First-principles data

In3Al3P2As4 (C222, no. 21)
functional: r2SCAN+D3(BJ)-ATM
static relative permittivity: 11.8

TaMo2Si6 (C222, no. 21), point defect V_Ta (q = 0), 36-atom host supercell, chemical potentials taken from the elemental phases
functional: r2SCAN
formation energy: 3.28 eV

Pd5GaP (P4/mmm), Zn substituting for Ga, 1 in 4
functional: HSE06
substitution energy E_sub: 0.49 eV

YPt5Al2 (I4/mmm), (100) surface, 6.1 Å film
functional: r2SCAN+SOC
WF: 4.41 eV

BaSr2AlO (P4/mmm, no. 123)
functional: HSE06
remark: doubtful: the cell and its end members may not have kept one structure
mixing energy relative to Ba3AlO and Sr3AlO in the Pm-3m structure: 16.54 meV/atom

D022 NbAl3 (I4/mmm), Co substituting for Al (site 2 of 2), 1 in 27
functional: LDA
mean density of states in a window of roughly ±0.4 eV centred on EF: 0.383 states/eV per atom
DOS spin polarization near EF: -13.35 %
highest spin magnetic moment among all atomic sites: 0.833 μ_B

Sr3Pd2As3 (Cmcm, no. 63), (010) face, 11.2 Å thin film
functional: r2SCAN
surface energy γ: 0.64 J/m²

Pb8S4Se3Te (P-1), neutral Pb vacancy (site 3 of 4), 32-atom cell, from the pure elements
functional: HSE06
remark: doubtful: it includes the strain energy of another functional's geometry
formation energy: 2.65 eV

Rh2Pd3 (R-3m, no. 166)
functional: r2SCAN+D3(BJ)
mean density of states in a window of roughly ±0.2 eV centred on EF: 1.629 states/eV per atom

Y3Ag2Al7 (C2/m), Ni substituting for Al (6-fold site), 1 in 21
functional: HISS
mean density of states in a window of roughly ±0.4 eV centred on EF: 0.347 states/eV per atom

Hf2ZrTiN4 (P4/mmm), B substituting for N (next to 4 Hf and 2 Zr), 1 in 16
functional: r2SCAN+rVV10
mean density of states in a window of roughly ±0.4 eV centred on EF: 0.373 states/eV per atom

Na3TaS4 (sodium tetrathiotantalate) (I-42m, no. 121), vanadium replacing tantalum, 1-in-5 replacement
functional: HSE06
calculated maximum gap around the Fermi energy: 3.079 eV
calculated HOMO-LUMO energy gap ΔEHL: 3.079 eV

CsKSiH6 (F-43m), neutral Cs vacancy, 72-atom cell, from the pure elements
functional: r2SCAN
formation energy: 3.89 eV

Nb2Se3Te (P-6m2, no. 187)
functional: r2SCAN+D3(BJ)
a-axis lattice constant: 3.503 Å
c-axis lattice parameter: 26.43 Å

Rb2CuAuCl2Br4 (I4/mmm), Te substituting for Br, 1 in 12
functional: PBEsol
total spin moment per cell: 1 μ_B
highest spin magnetic moment among all atomic sites: 0.425 μ_B

Ba3Nb4O12 (Im-3m, no. 229), point defect V_Nb (q = 0), 38 atoms/cell
functional: r2SCAN
mean density of states in a window of roughly ±0.4 eV centred on EF: 0.237 states/eV per atom

C54-titanium disilicide, point defect Pb_Ti, 1-in-12 replacement
functional: r2SCAN
mean density of states in a window of roughly ±0.4 eV centred on EF: 0.366 states/eV per atom

ZrO2 (P42/nmc)
functional: mBEEF
mean atomic volume: 11.4 Å³ per atom
observed: volume 11.13 Å³/atom (diffraction)

SnGeSi (I-4m2, no. 119), point defect As_Ge, 1-in-10 replacement
functional: HSE06
calculated maximum gap around the Fermi energy: 0.384 eV
calculated HOMO-LUMO energy gap ΔEHL: 0.000 eV

HfPtS2Se2 (P3m1, no. 156), point defect V_S (q = 0) (next to 3 Pt), 24 atoms/cell
functional: M06-SX
calculated maximum gap around the Fermi energy: 0.332 eV
calculated HOMO-LUMO energy gap ΔEHL: 0.332 eV

Ti2Cr2AlC3 (P63/mmc, no. 194), point defect Hf_Ti, 8.33% Hf doping
functional: PBEsol
mean density of states in a window of roughly ±0.4 eV centred on EF: 0.560 states/eV per atom
DOS spin polarization near EF: 19.33 %
total spin moment per cell: 10.86 μ_B
highest spin magnetic moment among all atomic sites: 0.820 μ_B

Ti2Se3 (R-3c, no. 167)
functional: PBEsol
softest optical mode frequency at q = 0 (negative if unstable): 85.75 cm^-1

LaYAgZn (P4mm, no. 99), (110) face, 10.2 Å thin film
functional: WC
WF: 2.55 eV

LiTiPtAl (P4/nmm, no. 129)
functional: HSE06
calculated Eg: 0.00 eV